Calculated properties

N₂VZr (space group P4/mmm), lattice fixed to that of ZrNbN₂ by r²SCAN (remark: doubtful) -> degree of spin polarisation around EF 56.43 %, largest local spin magnetic moment μ_spin 1.946 Bohr magnetons
GeSb₄SnTe₈ (space group P2/m) by HSE06@PBE (remark: doubtful: the step to a band edge, which was taken from another method's bands, may not hold here) -> computed lowest direct band-gap energy E_dir 0.420 eV
La₂Na₂O₁₀Si₃ (space group I4/mmm), biaxially strained by -1.6% in the (001) plane by PBEsol -> hole conductivity effective mass (directional harmonic mean) 1.264 mₑ, E_strain 6.360 meV/atom, half-trace of the in-plane stress tensor (compression negative) -6.155 GPa
BiGeTe₂ (space group R3̄m) by PBEsol -> a 4.115 angstrom, length of lattice vector c 23.24 angstrom, volumetric mass density 7.848 g/cc, nearest-neighbor distance averaged over all atoms 3.005 angstrom
InAlCO (space group P3m1), -1.2% biaxial strain in the (0001) plane by WC (remark: doubtful: the average over energy may be far from the value at the Fermi level itself, and can even change the other way) -> DOS within ~0.2 eV of EF 0.142 states/eV per atom
Ge5SiN8 (space group R-3m) by PBEsol -> computed VBM–CBM gap 2.13 eV
Hf₂Li₆Se₇ (space group C2/c) by SevenNet-0 (machine-learned potential) (remark: without LO-TO splitting) -> highest optical phonon frequency at Γ 301 1/cm
Cu2O (space group Pn-3m), +2.4% biaxial strain in the (111) plane by rigid-ion Morse (force field) -> atomic volume 13.2 Å3/atom [observed: unstrained Cu2O (Pn-3m): volume 12.96 Å³/atom (diffraction)]
AlAs₆In₅ (space group P4̄m2), at 6 GPa by r²SCAN -> conduction-band effective mass 0.06 mₑ
BiNa₆Sb (space group P6̄m2) by PBE (remark: doubtful) -> G_Hill 11.07 GPa, Young's modulus E in the Hill approximation 27.54 GPa, elastic stiffness constant C11 38.07 GPa, elastic stiffness constant C12 14.60 GPa, elastic stiffness constant C13 3.73 GPa, elastic stiffness constant C33 41.77 GPa
NbS₈W₃ (space group P6̄m2), at 1.5 GPa by RPBE (remark: doubtful) -> DOS within ~0.4 eV of EF 0.185 states/eV per atom
CaNi₄Sb₁₂ (space group Im3̄) by PBE -> magnetization M 0.00 μB/atom
Se₄Sn₃Te₂ (space group P3̄m1), +2% (0001) biaxial strain, out-of-plane dimension fixed by PBE+D3(BJ) -> E_strain 6.689 meV/atom, half-trace of the in-plane stress tensor (compression negative) 1.953 GPa
Hf3Al3C5 (space group P63/mmc), +1% biaxial strain in the (0001) plane by CHGNet 0.3.0 (machine-learned potential) -> atomic volume 12.2 Å3/atom
HfTaCN (space group R3m) by PBE -> DOS within ~0.2 eV of EF 0.301 states/eV per atom, Fermi-surface average of vF 7.528 10⁵ m/s
ordered AlP₀.₂As₀.₈ (space group R3m) by PBE -> volumetric mass density 3.364 g/cc, nearest-neighbor distance averaged over all atoms 2.450 angstrom, a 4.021 angstrom, length of lattice vector c 49.25 angstrom, Al-site bond length averaged over the 4 nearest neighbours 2.463 angstrom
AgCu₅Sb₂ (space group Amm2) by PBE -> atomic volume 16.3 Å3/atom
D03-ordered AlFe₃ by LDA -> elastic stiffness constant C12 184.4 GPa, elastic stiffness constant C44 166.9 GPa, largest local spin magnetic moment μ_spin 2.378 Bohr magnetons, Hill-averaged Poisson ratio 0.316 [observed: C12 131 GPa (sound velocities), C44 124.8 GPa (DO3), ordered moment 2.14 μB (ordered bcc, for Fe, Fe site with eight Fe neighbours)]
GaSc2InN4 (space group I4/mmm) by MACE-MPA-0 (machine-learned potential) -> atomic volume 11.5 Å3/atom
S₃W (space group P4/ncc) by MACE-MPA-0 (machine-learned potential) (remark: doubtful: it includes the strain energy of another functional's geometry) -> formation energy per atom -0.15 eV/atom
Ag₃Cu₃Pb₂ (space group Pmm2), lattice fixed to that of Ag₃Cu₃Sn₂ by PBE+SOC -> DOS within ~0.2 eV of EF 0.247 states/eV per atom
PtS₄Ta (space group P2/m) by LDA -> DOS within ~0.2 eV of EF 0.566 states/eV per atom
Mg2Sn2GeO8 (space group C2/m) by MACE-MPA-0 (machine-learned potential) -> formation energy per atom -2.05 eV/atom
Zn2SeTe (space group P3m1), +1.5% biaxial strain in the (11-20) plane by PET-OMat-S (machine-learned potential) (remark: without LO-TO splitting) -> highest optical phonon frequency at Γ 186 1/cm
YGaN2 (space group P3m1), -2.4% biaxial strain in the (0001) plane by PBE (remark: doubtful: it includes the strain energy of another functional's geometry) -> E_strain 17.76 meV/atom
Al₂C₃Hf₅ (space group R3̄m), -3.6% (0001) biaxial strain, out-of-plane dimension fixed by SevenNet-0 (machine-learned potential) -> E_strain 45.01 meV/atom, half-trace of the in-plane stress tensor (compression negative) -13.43 GPa
Ti2MoW3Al10 (space group P4mm) by PBE -> DOS within ~0.4 eV of EF 0.551 states/eV per atom
HfO₆Sr₂Zr (space group Pmm2) by MACE-MPA-0 (machine-learned potential) -> softest optical mode frequency at q = 0 (negative if unstable) 44.53 1/cm
NbO₇ScSr₃ (space group I4mm) by PBEsol -> volumetric mass density 5.078 g/cc, nearest-neighbor distance averaged over all atoms 2.107 angstrom, a 4.008 angstrom, length of lattice vector c 20.88 angstrom, Sc-site bond length averaged over the 5 nearest neighbours 2.020 angstrom
BaCaNb₂O₆ (space group P4/mmm), biaxially strained by -4.5% in the (001) plane by PBEsol -> E_strain 79.28 meV/atom, half-trace of the in-plane stress tensor (compression negative) -24.32 GPa
CaCl₄Mg, nanosheet by PBE -> electron affinity χ 2.58 eV
Al₂InN₆Sc₃ (space group P1̄), ordered, space group P1̄, 43% unlike pairs by PET-OMAD-S (machine-learned potential) -> bulk modulus B 198 GPa